At the DFT-PBEsol level, MgSiO3 (space group C2/m) (ε_[010] = +0.75%, uniaxial) shows a volume of 10.1 Å³ per atom. In the lab, unstrained MgSiO3 (Pbca) shows a volume of 10.39 Å³/atom (diffraction). According to DFT-PBE, TiMoSi2 (space group Pmc21) (biaxial ε_∥ = +2.25%, (100) plane) has a volume of 14.7 Å³ per atom. According to PET-OMAD-S+D3(BJ) (machine-learned potential), ordered Hf0.25Zr0.75O2 (space group Amm2) (biaxial ε_∥ = -0.75%, (001) plane) has a volume of 10.7 Å³ per atom. At the PET-OMAD-S+D3(BJ) (machine-learned potential) level, InGaN2 (space group Pmc21) shows a volume of 13.1 Å³ per atom.